Calculated properties

[r2SCAN+rVV10] CuInTe2 (#122): cell volume per atom = 30 Å^3/atom; vs observed: volume = 29.33 Å³/atom (diffraction)
[r²SCAN] half-Heusler BiNdPd: optical dielectric constant calculated with r2SCAN = 19.95
[r2SCAN+U] Ni2O4Si spinel: shear modulus G = 110 GPa, Young's modulus (Y) = 283 GPa; vs observed: shear modulus = 106 GPa (spinel, single crystal, 298 K)
[r²SCAN] Pd5Sc6(001) slab (#71): surface energy γ = 1.2 J/m^2